## Cd2P2Pb in P-4m2
PET-MAD-S 1.6 (machine-learned potential) results
remark: without LO-TO splitting
highest phonon wavenumber at q = 0 (without LO–TO splitting): 221 cm⁻¹

## fluorite-type cobalt disilicide in Fm-3m, +1.2% biaxial strain in the (001) plane
CHGNet 0.3.0 (machine-learned potential) results
remark: without LO-TO splitting
highest phonon wavenumber at q = 0 (without LO–TO splitting): 262 cm⁻¹

## Cr3O8Te in Pm
PET-OMat-S (machine-learned potential) results
remark: without LO-TO splitting
highest phonon wavenumber at q = 0 (without LO–TO splitting): 702 cm⁻¹

## SrSnHf2O6 in P4/mmm
SevenNet-l3i5 (machine-learned potential) results
remark: without LO-TO splitting
highest phonon wavenumber at q = 0 (without LO–TO splitting): 729 cm⁻¹

## Re2SSe3 in P-6m2
PBE+D3(BJ) results
remark: without LO-TO splitting
highest phonon wavenumber at q = 0 (without LO–TO splitting): 360 cm⁻¹

## CaCl5V in C2/c
PET-OMat-S (machine-learned potential) results
remark: without LO-TO splitting
highest phonon wavenumber at q = 0 (without LO–TO splitting): 322 cm⁻¹

## CuAu-ordered AgInSe2 in P-4m2
PBEsol results
remark: without LO-TO splitting
highest phonon wavenumber at q = 0 (without LO–TO splitting): 204 cm⁻¹
experiment: AgInSe2 (I-42d): highest zone-centre phonon 219 cm⁻¹ (single crystal, polarised far-infrared reflectivity at room temperature)

## CrMoO6 in P4mm
PW91 results
remark: doubtful: it relaxed to a cell whose proportions differ from the given one's by over 8%; without LO-TO splitting
highest phonon wavenumber at q = 0 (without LO–TO splitting): 1037 cm⁻¹

## NiRu in P4/mmm, -1.5% uniaxial strain along [100]
PET-OMat-S (machine-learned potential) results
remark: without LO-TO splitting
highest phonon wavenumber at q = 0 (without LO–TO splitting): 232 cm⁻¹

## AlB2-type ZrB2 in P6/mmm, +1.2% uniaxial strain along [11-20]
PBE results
remark: without LO-TO splitting
highest phonon wavenumber at q = 0 (without LO–TO splitting): 760 cm⁻¹

## 4H-silicon carbide, -1.5% biaxial strain in the (0001) plane
PBEsol results
remark: without LO-TO splitting
highest phonon wavenumber at q = 0 (without LO–TO splitting): 922 cm⁻¹
experiment: unstrained SiC (3C (zinc blende), F-43m): highest zone-centre phonon 797.5 cm⁻¹ (292 K, FTIR reflectance)

## ordered W0.5Mo0.5S2, 2D form, on the lattice of WMoSe4
MACE-MPA-0 (machine-learned potential) results
remark: without LO-TO splitting
highest phonon wavenumber at q = 0 (without LO–TO splitting): 410 cm⁻¹

## In2ClBr in Amm2
PET-OMat-S (machine-learned potential) results
remark: without LO-TO splitting
highest phonon wavenumber at q = 0 (without LO–TO splitting): 111 cm⁻¹

## ordered Sn0.3Ge0.3Si0.4 in Imm2
GFN1-xTB (tight binding) results
remark: without LO-TO splitting
highest phonon wavenumber at q = 0 (without LO–TO splitting): 439 cm⁻¹

## α-SnSe in Pnma, -0.8% biaxial strain in the (100) plane
LDA results
remark: without LO-TO splitting
highest phonon wavenumber at q = 0 (without LO–TO splitting): 181 cm⁻¹

## zirconium diselenide (ZrSe2) in P-3m1, -4.5% uniaxial strain along [11-20], other dimensions held
GFN1-xTB (tight binding) results
remark: doubtful: it relaxed to a cell whose proportions differ from the given one's by over 8%; without LO-TO splitting
highest phonon wavenumber at q = 0 (without LO–TO splitting): 211 cm⁻¹